Computed values

* BaHfTe₂Se (Pnma): r2SCAN+rVV10 heat of formation -1.60 eV atom⁻¹
* CsMn₄AlAs₄ (I4̄m2): r2SCAN+rVV10 heat of formation -0.51 eV atom⁻¹
* Rb₂Zn₂W₃O₁₂ (R3): r²SCAN heat of formation -2.18 eV atom⁻¹
* Cs3Tl2Cl5 (P4/mmm): r2SCAN+rVV10 heat of formation -1.88 eV atom⁻¹
* Tl₂AgFeF₆ (Fm3̄m): r2SCAN+rVV10 heat of formation -2.12 eV atom⁻¹
* Co₂O₃ (C2/m): r2SCAN+rVV10 heat of formation -1.27 eV atom⁻¹
* CsK₂Sb (Fm3̄m): r2SCAN+rVV10 heat of formation -0.59 eV atom⁻¹
* NaCuCr₂S₄ (Ima2): r²SCAN heat of formation -0.97 eV atom⁻¹
* Y2Co3Ge5 (Ibam): r²SCAN heat of formation -0.53 eV atom⁻¹
* Co₂V₄O₁₃ (C2/m): r2SCAN+U heat of formation -1.96 eV atom⁻¹
* Mg₂GeTeBr₄ (P3̄m1): r²SCAN heat of formation -1.30 eV atom⁻¹
* WSe₂ (C2/m): r2SCAN+rVV10 heat of formation -0.52 eV atom⁻¹; vs experiment: WSe2 (P63/mmc): formation enthalpy -185.3 kJ/mol (298 K)
* RbLi₃SiO₄ (P1̄): r²SCAN heat of formation -2.43 eV atom⁻¹
* EuAuSi (P6̄m2): r²SCAN heat of formation -0.76 eV atom⁻¹
* Cs₂KMgCl₅ (Pmm2): r2SCAN+rVV10 heat of formation -2.30 eV atom⁻¹
* SrLu₂O₄ (Pnma): r2SCANh heat of formation -3.65 eV atom⁻¹